DFT results

Formula; Space group; Case; Theory; Remark; Result; measured
Nb2W3; I4/mmm; (107) surface; r2SCAN; -; surface energy γ 3.24 J/m²; -
P₄O₆; P2₁/m, monoclinic; -; r2SCAN+rVV10; -; "separation between the STH level and the top of the valence band 2.31 eV; hole self-trapping energy 0.965 eV"; -
ErRhSn; P6̄2m, hexagonal; spin polarization neglected; r2SCAN; -; "density ρ 10.55 g/cm3; density of states at the Fermi level 0.532 per eV per atom"; -
CaPtGa2; Cmcm; -; r2SCAN; -; net magnetic moment μ 0.00 Bohr magnetons per atom; -
(110)-oriented filled skutterudite CeRu₄Sb₁₂ surface; -; -; PBEsol; -; E_vac − EF 4.35 eV; -
Ti₅CuSb₃; P6₃/mcm, hexagonal; -; r2SCAN; -; "elongation ratio of the Wulff shape 1.12; particle flatness (Wulff model) 1; proportion of the equilibrium particle surface occupied by the dominant facet type 56 %; average surface energy γ_avg of the Wulff particle 1.334 J/m²; 5 nm particle formation energy -0.360 eV atom⁻¹; Wadell sphericity of the Wulff polyhedron 0.93"; -
(010)-oriented Cd₂ZnS₃ surface; Imm2, orthorhombic; -; r2SCAN; -; surface energy γ 0.49 J/m²; -
BaNi₂(AsO₄)₂; R3̄, rhombohedral; -; r2SCAN; -; "largest atom-resolved magnetic moment 1.66 μB; magnetic polarization J 0.00 T; energy change from FM to the most stable non-FM ordering -7 meV per magnetic atom"; ordered moment 2 μB (for Ni, 4.2 K, neutron diffraction)
ordered ZnSe₀.₅S₀.₅; I4̄2d, tetragonal; -; r2SCAN; -; ΔHf -0.91 eV atom⁻¹; -
Ca2Al2O5; Ima2; (110) surface; HSE06, as a correction to r2SCAN+rVV10; about 2.2 eV more on a face of like energy; "IP (HSE06) 4.79 eV; HSE06 electron affinity of the most stable surface -0.54 eV"; -
KAlTe₂; I4/mcm, tetragonal; -; r2SCAN; -; "density ρ 4.07 g/cm3; ΔE vs. competing phases -68 meV/atom; cohesive energy Ec 3.21 eV atom⁻¹"; -
MnCoAl5; P4/mmm; -; r2SCAN; -; minimum anti-site pair energy 0.77 eV; -
Ba₇Al₄Sb₉; Pmmn, orthorhombic; -; r2SCAN+rVV10; -; "density ρ 5.09 g/cm3; ΔE vs. competing phases -11 meV/atom; cohesive energy Ec 3.78 eV atom⁻¹; density of states at the Fermi level 0.03 per eV per atom"; density 5.14 g/cm³ (orthorhombic, calculated from the unit cell, X-ray diffraction)
Zr₄InN₂; Cmcm, orthorhombic; Alᵢ; r2SCAN; -; "binding energy of a single interstitial Al atom -4.45 eV; voltage on addition of one Al atom -1.48 V; relaxation volume of one Al interstitial 20.1 Å^3; change in the cell's net magnetic moment due to a single aluminum interstitial 0.00 μB"; -
(112̄0)-oriented Zr₅Al₃C surface; P6₃/mcm, hexagonal; -; r2SCAN; -; surface energy γ 1.85 J/m²; -
YVO₄; Cmcm, orthorhombic; -; r2SCAN; -; ΔHf -3.20 eV atom⁻¹; -